DFT results

- Ru-Ni-Al compound Ru2NiAl3 in Cmmm, No. 65: GGA-PBEsol a-axis length 4.107 angstrom, lattice constant b 12.35 angstrom, c-axis lattice parameter 3.024 angstrom, ρ 7.399 g cm⁻³, average nearest-neighbor distance 2.524 angstrom, smallest interatomic separation 2.498 angstrom
- Sn4S3Se5 in P1: r2SCAN+D3(BJ) a-axis length 3.766 angstrom, lattice constant b 6.520 angstrom, c-axis lattice parameter 12.81 angstrom
- cerium hafnium oxide CeHfO4 in C2/c, No. 15: GGA-PBEsol a-axis length 7.114 angstrom, lattice constant b 10.82 angstrom, c-axis lattice parameter 5.177 angstrom
- monoclinic KO3Cl: GGA-PBEsol a-axis length 4.643 angstrom, lattice constant b 5.602 angstrom, c-axis lattice parameter 7.078 angstrom [expt.: a = 4.657, b = 5.591, c = 7.099 Å (single crystal, single-crystal X-ray diffraction, on the paper's own axes)]
- Sn5SiC6 in P31m, No. 157, substitutional P impurity at the C site (site 3 of 3), 1 out of 18: r²SCAN a-axis length 6.101 angstrom, c-axis lattice parameter 5.755 angstrom, mean dopant–neighbour distance over the 4 closest atoms 2.443 angstrom, change in cell volume per atom 3.381 %
- tin silicide SnSi5 in P3m1, No. 156: GGA-PBEsol a-axis length 3.966 angstrom, c-axis lattice parameter 9.767 angstrom, ρ 3.233 g cm⁻³, average nearest-neighbor distance 2.384 angstrom, minimum interatomic distance excluding H atoms 2.339 angstrom
- CrMn2O6, Sb substituting for Cr in a sheet, 1 in 4: GGA-PBE a-axis length 5.075 angstrom, height difference Δz between the highest and lowest atoms 1.989 angstrom, mean dopant–neighbour distance over the 6 closest atoms 2.011 angstrom, relative change in area per atom 2.213 %
- CdO in Fm-3m: GGA-PBEsol a-axis length 4.686 angstrom, ρ 8.287 g cm⁻³, average nearest-neighbor distance 2.343 angstrom, smallest interatomic separation 2.343 angstrom [expt.: a = 4.7 Å, density 8.15 g/cm³ (293 K, crystalline)]
- Li-Rh-Al compound LiRhAl2 in Fm-3m, No. 225: GGA-PBEsol a-axis length 6.002 angstrom [expt.: a = 5.977 Å (diffraction)]
- MoSSe in P-1, No. 2: PBE+D3(BJ) a-axis length 3.212 angstrom, lattice constant b 5.551 angstrom, c-axis lattice parameter 12.85 angstrom
- TaVN2 in Pmm2: GGA-PBE a-axis length 2.791 angstrom, lattice constant b 2.872 angstrom, c-axis lattice parameter 4.927 angstrom, ρ 10.92 g cm⁻³, average nearest-neighbor distance 2.148 angstrom, average distance between N and its 6 nearest neighbours 2.162 angstrom
- delafossite AgRhO2, substitutional Mn impurity at the Ag site, x_Mn = 14.3%: GGA-PBE a-axis length 3.108 angstrom, c-axis lattice parameter 18.70 angstrom, mean dopant–neighbour distance over the 2 closest atoms 1.943 angstrom, change in cell volume per atom -0.650 %
- PtNiZn2 in Pmmm: GGA-PBEsol a-axis length 2.777 angstrom, lattice constant b 3.353 angstrom, c-axis lattice parameter 5.489 angstrom, ρ 12.49 g cm⁻³, average nearest-neighbor distance 2.550 angstrom, smallest interatomic separation 2.526 angstrom
- nickel sulfide Ni3S4 in I41/amd, No. 141, substitutional Co impurity at the Ni site (6-fold site), 1 out of 12: GGA-PBEsol a-axis length 6.569 angstrom, c-axis lattice parameter 9.290 angstrom, mean dopant–neighbour distance over the 6 closest atoms 2.218 angstrom, change in cell volume per atom -0.504 %
- tungsten titanium carbide WTi4C5 in R-3m, No. 166, substitutional S impurity at the C site (site 2 of 3), x_S = 5%: GGA-PBEsol a-axis length 3.061 angstrom, c-axis lattice parameter 37.60 angstrom, mean dopant–neighbour distance over the 6 closest atoms 2.296 angstrom, change in cell volume per atom 2.099 %
- MgCu2 Laves phase, substitutional Pt impurity at the Cu site, 1 out of 16: GGA-PBE a-axis length 7.076 angstrom, mean dopant–neighbour distance over the 6 closest atoms 2.586 angstrom, change in cell volume per atom 1.086 %
- TiNb3C2N2 in P-6m2, No. 187: GGA-PBE a-axis length 3.039 angstrom, c-axis lattice parameter 10.73 angstrom
- lithium carbide LiC in Immm, No. 71: r²SCAN a-axis length 3.607 angstrom, lattice constant b 4.814 angstrom, c-axis lattice parameter 5.351 angstrom [expt.: a = 3.652, b = 4.831, c = 5.434 Å (diffraction, on the paper's own axes)]
- Hf4ZrN5 in Cm: GGA-PBEsol a-axis length 5.971 angstrom, lattice constant b 3.448 angstrom, c-axis lattice parameter 14.20 angstrom
- MoAlB MAB phase in Cmcm, No. 63: r²SCAN a-axis length 3.206 angstrom, lattice constant b 13.97 angstrom, c-axis lattice parameter 3.098 angstrom [expt.: a = 3.199, b = 13.922, c = 3.094 Å (single crystal, 293 K, single-crystal diffraction, on the paper's own axes)]
- indium aluminum nitride InAlN2 in R3m, No. 160: r²SCAN a-axis length 3.302 angstrom, c-axis lattice parameter 16.43 angstrom, ρ 5.454 g cm⁻³, average nearest-neighbor distance 1.949 angstrom, smallest interatomic separation 1.854 angstrom
- titanium zirconium nitride TiZrN2 in P4/mmm, No. 123: GGA-PBE a-axis length 3.148 angstrom, c-axis lattice parameter 4.440 angstrom
- alpha-LiBO2: r²SCAN a-axis length 5.810 angstrom, lattice constant b 4.357 angstrom, c-axis lattice parameter 6.398 angstrom, ρ 2.247 g cm⁻³, average nearest-neighbor distance 1.495 angstrom, conventional unit cell angle β 114.8 deg [expt.: a = 5.853, b = 4.346 Å (monoclinic, infinite BO2 chains, single crystal, P2_1/c setting, single-crystal XRD, on the paper's own axes), density 2.18 g/cm³]
- Al3PAsSb in Cm, Te substituting for Sb, 1 in 6: GGA-PBEsol a-axis length 13.47 angstrom, lattice constant b 4.068 angstrom, c-axis lattice parameter 5.757 angstrom, mean dopant–neighbour distance over the 4 closest atoms 2.715 angstrom, change in cell volume per atom -0.386 %